Calculations on stephanite (Ag5SbS4) with rVV10 yield a calculated minimum direct band gap of 0.64 eV. Experiment gives Ag5SbS4 (Cmc21) a band gap of 1.62 eV (stephanite, powder, diffuse reflectance spectroscopy).